Computed values

GGA-PBE predicts that CdZn2O3 (I-4m2) (+0.75% biaxial strain in the (001) plane) has a calculated E_g of 0.20 eV.
vdW-DF-C09 gives orthorhombic YTe3 (Cmcm) (+4.5% shear deformation between [010] and [001]) a calculated E_g of 0.00 eV.
r²SCAN gives rhombohedral MgCdSn2O6 (R3) (uniaxially strained by +3% along [0001]) a calculated E_g of 2.40 eV.
GGA-PBE predicts that monoclinic Mg2LaTaO6 (C2/m) has a calculated E_g of 3.17 eV.
B3LYP predicts that hexagonal BiF3 (P6_3/mmc) has a calculated E_g of 7.17 eV.
GW (G0W0@PBE) gives tetragonal SrMgF4 (P4/mmm) a calculated E_g of 9.09 eV.
GGA-PBE predicts that tetragonal BaSnO3 (P4/mmm) (same cell size and shape as SrSnO3) has a calculated E_g of 1.08 eV. When unstrained BaSnO3 (cubic perovskite, Pm-3m) is measured, the band gap is 2.95 eV (single crystal, optical transmission).
GGA-PBE predicts that β-TeO3 has a calculated E_g of 1.16 eV. Experimentally, TeO3 (R-3c) has a band gap of 3.25 eV (VF3-type rhombohedral (phase I, beta-TeO3), powder).
HSE predicts that wurtzite MgO (P63mc) (-1.5% biaxial strain in the (11-20) plane) has a calculated E_g of 5.10 eV. Experimentally, unstrained MgO (Fm-3m) has a band gap of 7.8 eV.
r2SCAN+D3(BJ) predicts that InB5P6 (Amm2) has a calculated E_g of 0.00 eV.
GGA-PBE gives RbGeBrI2 (Cm) (+3.6% uniaxial strain along [001]) a calculated E_g of 1.54 eV.
GLLB-SC gives orthorhombic PbHg2SeTe2 (Imm2) a calculated E_g of 0.90 eV.